DFT results

rhombohedral Sn₄Si (tin silicide) in R3̄m was studied in DFT (r2SCAN), where its bulk modulus equals 49 GPa. CoPtNi2 in P2/m was studied in EAM (force field), where its bulk modulus equals 201 GPa. Within PET-OMat-S+D3(BJ) (machine-learned potential), monoclinic YSc₂In₃N₆ (yttrium scandium indium nitride) in Cm is found to have a bulk modulus of 178 GPa. monoclinic Ge₅SnN₈ in Pm was studied in PET-MAD-S 1.6 (machine-learned potential), where its bulk modulus equals 156 GPa. trigonal MgCdHgTe₃ (magnesium cadmium mercury telluride) in P3m1 was studied in DFT (LDA), where its bulk modulus equals 45 GPa. Within DFT-PBEsol, rock-salt HgS in Fm-3m (on the lattice of CdS) is found to have a bulk modulus of 102 GPa. In the lab, unstrained HgS (α (cinnabar), P3121) shows a bulk modulus of 19.4 GPa (298 K). Ga5AlN5Sb in Cm was studied in SevenNet-l3i5 (machine-learned potential), where its bulk modulus equals 53 GPa. Within PET-MAD-S 1.6 (machine-learned potential), orthorhombic CsY₂CuS₄ (cesium yttrium copper sulfide) in Cmcm is found to have a bulk modulus of 57 GPa. orthorhombic CuNiCl₄ (copper nickel chloride) in Cmmm was studied in PET-OMat-S (machine-learned potential) (remark: doubtful: it relaxed to a cell whose proportions differ from the given one's by over 8%), where its bulk modulus equals 20 GPa. trigonal VMoTe₂ (vanadium molybdenum telluride) in P3̄m1 was studied in MACE-MPA-0 (machine-learned potential), where its bulk modulus equals 80 GPa. orthorhombic Be₃MgO₄ (beryllium magnesium oxide) in Amm2 was studied in MACE-MPA-0 (machine-learned potential), where its bulk modulus equals 156 GPa. Within PET-MAD-S 1.6 (machine-learned potential), alpha-germanium telluride in R3m is found to have a bulk modulus of 31 GPa. In the lab, it shows a bulk modulus of 36.7 GPa (resonant ultrasound spectroscopy at room temperature).